(114) IrNi surface (Pnma, no. 62)
functional: r2SCAN
work function: 5.20 eV

Be3Ni9Si4 (P4/mmm, no. 123)
functional: r2SCAN
net moment: 0.00 μB per atom

(20-21) TiZrN2 surface (P63/mmc, no. 194)
functional: r2SCAN
surface energy: 2.05 J/m²

BiSrSbO6 (P312, no. 149)
functional: QSGW
calculated band gap: 5.14 eV

Al14V (P42/mnm, no. 136)
functional: r2SCAN
net moment: 0.00 μB per atom

(102) GaIr4Fe2Li surface (I41/amd, no. 141)
functional: r2SCAN
surface energy: 2.35 J/m²

YLuGe2 (Amm2, no. 38)
functional: r2SCAN
shear modulus: 60 GPa
Young's modulus: 146 GPa

MgZn4O5 (I-4m2)
functional: HSE06
calculated least direct gap: 2.79 eV
density: 5.10 g/cm³
energy above competing phases: 31 meV/atom
lab value: Zn0.8Mg0.2O (alloy, Fm-3m): smallest direct gap = 4.73 eV (film, abstract says band gap)

Zr8NiAs4Te8 (R3m, no. 160)
functional: r2SCAN
density: 6.30 g/cm³
energy above competing phases: 11 meV/atom
cohesive energy: 4.93 eV/atom
states at Fermi level: 0.32 per eV per atom

lanthanum vanadate (LaVO4) (I41/a, no. 88)
functional: r2SCAN+rVV10
energy of formation: -3.31 eV per atom

Ir3In29O48 (R-3, no. 148)
functional: HSE06
energy of formation: -1.53 eV per atom

BaSiC3 (R-3m, no. 166)
functional: r2SCAN
bulk modulus: 105 GPa

ScSbSe3 (R3m)
functional: r2SCAN+rVV10
net moment: 0.00 μB per atom

GeSi2 (Cmcm)
functional: r2SCAN
energy of formation: 0.02 eV per atom

(201) RuPtP8F24 surface (C2, no. 5)
functional: r2SCAN+rVV10
remark: perhaps lowered by a distortion
surface energy: 0.10 J/m²

Zn3Ga10As4Te12 (P-43n)
functional: r2SCAN+rVV10
bulk modulus: 46 GPa